First-principles data

Compound	Symmetry	System	measured	Method	Remark	Result
In2GaAlO6	P-6m2	neutral O vacancy (next to 1 Al), 30-atom cell	-	HSE06@PBE	-	calculated widest gap near the Fermi level 1.704 eV; calculated gap between filled and empty levels 0.971 eV
InGa2N3	Fmm2	-	-	rVV10	-	calculated band gap 0.0 eV
yttrium scandium tantalum oxide YScTa2O8	P2	-	-	LDA	-	formation energy -3.6 eV per atom
C	-	N substituting for C in a sheet, 1 in 32	-	GGA-PBEsol	doubtful	work function 3.5 eV
ZnS (zinc sulfide)	-	(10-10) film, around 13 Å in thickness	-	GGA-PBE	-	ionization energy 6.0 eV
FePd	R-3m	-	Fe0.5Pd0.5 (alloy, Fm-3m): saturation moment per atom 1.604 μB	GGA-PBE	-	magnetic moment 1.6 μB per atom
AgCuAl2 intermetallic	P-6m2	(11-20) face, 7.1 Å thick layer	-	GGA-PBE	doubtful: it includes the strain energy of another functional's geometry	surface energy 0.9 J/m²
PdNiSeTe	P3m1	(11-20) surface, 4.0 Å film	-	GGA-PBE	-	work function 4.5 eV